Computed values

monoclinic Al3Ga3Sb2PAs3 in No. 8 was studied in GW (G₀W₀@r2SCAN), where its calculated bandgap energy equals 1.55 eV.

Within r2SCAN, trigonal Zn2SrSb2 in No. 164 (uniaxial strain ε = +1.2% along [1-100]) is found to have a calculated bandgap energy of 0.00 eV. As measured, unstrained Zn2SrSb2 (P-3m1) has a band gap of 0.27 eV (polycrystal, thermal gap from the Seebeck maximum).